Simulation summary

hexagonal Co$_7$Si$_4$ (P$\bar{6}$m2)
functional: WC
heat of formation: -0.41 eV/atom

ScAg2 (I4/mmm), on the lattice of ScCu2
functional: PBEsol+SOC
density of states within about 0.2 eV of the Fermi energy: 0.330 states/eV per atom
Fermi-surface average of v$_F$: 5.593 10⁵ m/s

orthorhombic CoGeNa$_2$O$_4$ (Pmn2$_1$), +2% biaxial strain in the (100) plane, other dimensions held
functional: PBEsol
largest local spin magnetic moment μ$_{spin}$: 2.498 μB
average of the two in-plane principal stresses (tension taken as positive): 3.231 GPa
lab value: unstrained CoGeNa2O4 (phase not stated): ordered moment 3 μB (for Co, 1.2 K)

KBiHf2O6 (Pmm2), at 5 GPa
functional: HSE06@PBE
calculated E$_{gap}$: 5.09 eV

Ta3SbO10 (P4mm)
functional: SevenNet-l3i5 (machine-learned potential)
mean atomic volume: 19.1 Å³ per atom

PdCo2 (P-3m1)
functional: PBEsol
mean atomic volume: 12.0 Å³ per atom

orthorhombic Ba$_2$O$_9$SrTi$_3$ (Cmmm), -3.6% uniaxial strain along [010], other dimensions held
functional: PBE
calculated lowest direct bandgap: 1.848 eV

cuprite-type Ag2O (Pn-3m)
functional: LDA
remark: doubtful
C$_{11}$: 97.19 GPa
C$_{12}$: 96.62 GPa

monoclinic ZrO2 (P21/c), +1% uniaxial strain along [010]
functional: PBEsol
elastic strain energy: 0.827 meV atom⁻¹
stress along the uniaxial loading direction (positive for tension): 2.474 GPa

HfGe2SiO8 (Cmmm), +2.4% uniaxial strain along [010]
functional: HSE06@PBE
calculated E$_{gap}$: 4.13 eV

orthorhombic HfMo$_2$N$_4$V (Pmm2), on the lattice of HfZrMo2N4
functional: PBEsol
density of states within about 0.2 eV of the Fermi energy: 0.386 states/eV per atom

Ga3NPAs (P3m1)
functional: revTPSS
density of states within about 0.2 eV of the Fermi energy: 0.083 states/eV per atom

orthorhombic Al$_2$CoNi (Pmmm)
functional: PBE
mean atomic volume: 11.9 Å³ per atom

monoclinic C$_8$Si$_7$Sn (Cm), +1% biaxial strain in the (001) plane
functional: PBEsol
m$_h$* (harmonic average over directions): 0.661 m₀
elastic strain energy: 3.392 meV atom⁻¹
average of the two in-plane principal stresses (tension taken as positive): 4.978 GPa

Fe2CoPd (P4/mmm), +1.6% uniaxial strain along [100]
functional: r2SCAN
density of states within about 0.2 eV of the Fermi energy: 0.396 states/eV per atom
Fermi-surface average of v$_F$: 5.009 10⁵ m/s
spin polarization around the Fermi energy: -44.03 %
largest local spin magnetic moment μ$_{spin}$: 3.290 μB

SiGe (Imm2), +2% biaxial strain in the (001) plane
functional: PBE
longest center-to-vertex distance in the Si coordination polyhedron: 2.483 Å
lattice strain perpendicular to the (001) planes: -0.796 %

cubic spinel zinc gallate
functional: PBEsol
VRH shear modulus G: 81.96 GPa
Young's modulus (Voigt–Reuss–Hill average): 214.6 GPa
C$_{11}$: 256.9 GPa
C$_{12}$: 152.1 GPa
C$_{44}$: 110.6 GPa
lab value: Young's modulus 227 GPa (polycrystal)

trigonal ClPZr (P3m1), +1.6% biaxial strain in the (0001) plane, other dimensions held
functional: PBE+D3(BJ)
min. optical phonon freq. at Γ (imag. as negative): 128.1 cm^-1
average electronic part of the relative permittivity: 9.483
polarization-averaged long-wavelength refractive index: 3.079

GeSi5 (Cm), -1.2% biaxial strain in the (001) plane
functional: r2SCAN
unit-cell parameter a: 10.66 Å
b-axis length: 3.808 Å
cell parameter along the c axis: 12.80 Å
crystal density: 2.725 g cm⁻³
average nearest-neighbor distance ⟨d$_{NN}$⟩: 2.335 Å
minimum distance from Ge to its nearest neighbors: 2.352 Å

cubic perovskite lead zirconium oxide
functional: PET-OMat-S (machine-learned potential)
mean atomic volume: 14.7 Å³ per atom
lab value: PbZrO3 (Pbam): volume 14.27 Å³/atom (100 K, diffraction)

orthorhombic Re$_3$V (Cmmm)
functional: SCAN
remark: doubtful: it includes the strain energy of another functional's geometry
heat of formation: -0.08 eV/atom

orthorhombic Br$_2$Cd$_3$Cl$_2$F$_2$ (Fmmm), +2% uniaxial strain along [010], other dimensions held
functional: revPBE+D3
elastic strain energy: 1.452 meV atom⁻¹
stress along the uniaxial loading direction (positive for tension): 0.755 GPa

rhombohedral AlInO$_6$Zn$_3$ (R3m), -1% uniaxial strain along [0001]
functional: PBEsol
calculated lowest direct bandgap: 1.351 eV

orthorhombic CN$_7$Ti$_8$ (Cmmm)
functional: GFN1-xTB (tight binding)
remark: without LO-TO splitting
ω$_{max}$(Γ): 554 cm^-1